Computed values

When CrMoO<sub>4</sub>(P<sub>2</sub>O<sub>7</sub>) (space group P2<sub>1</sub>/m, No. 11) is calculated with r2SCAN+rVV10, the net spin moment is 0.00 μB per atom.
We ran DFT-r2SCAN on Cd<sub>3</sub>Zn<sub>3</sub>(BO<sub>3</sub>)<sub>4</sub> (space group R3, No. 146) and found that its formation enthalpy is -1.99 eV per atom.
When MgPt2Au (space group P4/nmm) is calculated with DFT-r2SCAN, the net spin moment is 0.00 μB per atom.
We ran DFT-r2SCAN on RhGeAs (space group Pmn2<sub>1</sub>, No. 31) and found that its net spin moment is 0.00 μB per atom.
When BeInF<sub>5</sub> (space group Pnma, No. 62) is calculated with r2SCAN+rVV10, the theoretical band gap E<sub>g</sub> is 6.13 eV.
We ran DFT-r2SCAN on Ba<sub>2</sub>LuIn<sub>3</sub>O<sub>8</sub> (space group Pmc2<sub>1</sub>, No. 26) and found that its r2SCAN-calculated ε<sub>inf</sub> is 4.35.
When Pt<sub>3</sub>Sn on Ru-covered Pt(111) with an applied strain of +1% at 150 °C is calculated with RPBE harmonic vibrations, the ν_C–O (on-top CO) is 2050 cm⁻¹.
We ran r2SCAN+rVV10 on KLaBe<sub>3</sub>O<sub>5</sub> (space group P3, No. 143) and found that its theoretical band gap E<sub>g</sub> is 3.62 eV.
When GaAs, doped with 10^19 cm⁻³ Zn, grown at 600 °C with anion share 0.5 and 10^−1 bar of hydrogen, annealed at 450 °C is calculated with r2SCAN (remark: an upper limit), the compensating charge density (log10 of the value in cm⁻³) is 12.
We ran a learned potential, on slabs that it relaxed and DFT didn't on TlNbF<sub>6</sub> (space group R-3, No. 148) and found that its area-weighted surface energy of the Wulff shape (MLIP-relaxed slabs, no DFT relaxation) is 0.17 J/m², its fractional contribution of the dominant facet family to the Wulff surface area, using MLFF-relaxed rather than DFT-relaxed slabs is 50 %, its Wulff shape flatness (MLIP-relaxed slabs, no DFT relaxation) is 1, its Wulff shape elongation (MLIP-relaxed slabs, no DFT relaxation) is 1.02 and its equilibrium morphology sphericity (slabs optimised by ML potential, not by DFT) is 0.92.
We ran DFT-r2SCAN on ThRh2Si2 (space group I4/mmm) and found that its formation enthalpy is -1.14 eV per atom.
We ran DFT-PBEsol on Pt(substrate)/Ni<sub>1</sub>/Co<sub>3</sub>/Zn<sub>1</sub> strained by −2.5% and found that its energy cost of straining the magnet and cap is 2.36 J/m².
We ran DFT-r2SCAN on spinel Y<sub>2</sub>MgTe<sub>4</sub> and found that its average volume per atom is 35.2 Å^3/atom.
We ran DFT-PBE on BaY<sub>2</sub>Au<sub>3</sub>Si<sub>3</sub> (space group P-6m2, No. 187) and found that its formation enthalpy is -0.78 eV per atom.
When a hydrogen interstitial in Ta<sub>2</sub>NbCl<sub>7</sub> (space group I4/mmm, No. 139) is calculated with the study of a defect (r2SCAN+rVV10, against HSE06's band edges), the energy of formation of the defect with the Fermi energy at the gap centre, in the growth limit that favours it is 0.58 eV.
When MgZn2-type Cu<sub>2</sub>Cd(10-10) surface is calculated with RPBE (remark: relaxed again to a volume 9% larger than its try's), the E<sub>ad</sub> of H using RPBE is -0.05 eV, the ΔE_CH<sub>3</sub>* (RPBE) is 1.01 eV and the H adsorption energy minus CH<sub>3</sub> adsorption energy (RPBE) is -1.06 eV.
When V<sub>10</sub>Au<sub>2</sub>Al<sub>6</sub>C<sub>5</sub> (space group R-3m, No. 166) is calculated with DFT-r2SCAN, the mass density is 6.53 g/cm3, the energy above the lowest-energy combination of other phases is 26 meV per atom, the cohesive energy of the solid is 5.46 eV per atom and the density of states at the Fermi level is 0.56 per eV per atom.
When ordered Mg<sub>0.5</sub>Zn<sub>0.5</sub>S (space group I-42d, No. 122) is calculated with DFT-r2SCAN, the net spin moment is 0.00 μB per atom.
We ran DFT-r2SCAN on SiO2: α-quartz with 2 N and 1 O added, structure 1d3eb5 and found that its total energy change from the initial state is -10.25 eV.
When CuSbTe2 (space group P63mc) is calculated with r2SCAN+rVV10, the average volume per atom is 28.0 Å^3/atom.
When Ni<sub>2</sub>Pu<sub>3</sub>B<sub>2</sub>N<sub>3</sub> (space group I4/mmm, No. 139) is calculated with DFT-r2SCAN, the mass density is 12.22 g/cm3, the energy above the lowest-energy combination of other phases is -4 meV per atom, the cohesive energy of the solid is 5.72 eV per atom and the density of states at the Fermi level is 0.46 per eV per atom.
When AuCu3-type YIn<sub>3</sub> (space group Pm-3m, No. 221) is calculated with DFT-PBE, the mass density is 7.15 g/cm3, the energy above the lowest-energy combination of other phases is -76 meV per atom, the cohesive energy of the solid is 3.21 eV per atom and the density of states at the Fermi level is 0.58 per eV per atom.
When Pt<sub>2</sub>GeTe(0001) surface (space group P3m1, No. 156) is calculated with DFT-r2SCAN, the E<sub>surf</sub> is 0.26 J/m².
We ran DFT-r2SCAN on Ni<sub>32</sub>Ge<sub>8</sub>Si<sub>8</sub>C (space group Pm, No. 6) (NM calculation) and found that its mass density is 7.99 g/cm3, its cohesive energy of the solid is 4.91 eV per atom and its density of states at the Fermi level is 0.26 per eV per atom.
We ran DFT-PBE on the silver Σ5(310) tilt boundary with boron and yttrium impurities and found that its GB energy is -0.479 J/m², its work of separation is 1.72 J/m², its E<sub>seg</sub> (weakest-bound solute) is -0.512 eV and its GB expansion δz is 1.23 angstrom.
When LiCaN (space group Pnma, No. 62) is calculated with DFT-r2SCAN, the mass density is 2.39 g/cm3, the energy above the lowest-energy combination of other phases is -37 meV per atom and the cohesive energy of the solid is 3.59 eV per atom.
We ran DFT-r2SCAN on BaAgAs (space group P4/nmm, No. 129) and found that its average volume per atom is 27.5 Å^3/atom. In experiments on BaAgAs (P63/mmc), the volume is 27.32 Å³/atom (diffraction).
When a hydrogen interstitial in CsCu<sub>3</sub>S<sub>2</sub> (space group P-3m1, No. 164) is calculated with the study of a defect (r2SCAN+rVV10, against HSE06's band edges), the energy of formation of the defect with the Fermi energy at the gap centre, in the growth limit that favours it is 1.56 eV.
When ScAs (space group P63/mmc) is calculated with r2SCAN+rVV10, the average volume per atom is 24.9 Å^3/atom. Measurements on ScAs (Fm-3m) find a volume of 20.39 Å³/atom (diffraction).
When NaLi2As (space group P63/mmc) is calculated with DFT-r2SCAN, the formation enthalpy is -0.63 eV per atom.
We ran DFT-r2SCAN on Nb<sub>4</sub>NiSn<sub>2</sub>Si (space group I4/mcm, No. 140) and found that its average volume per atom is 17.1 Å^3/atom.
When LiCdBO<sub>3</sub> (lithium cadmium borate) (space group P-6, No. 174) is calculated with DFT-r2SCAN, the average volume per atom is 10.8 Å^3/atom. In the lab, it shows a volume of 10.83 Å³/atom (diffraction).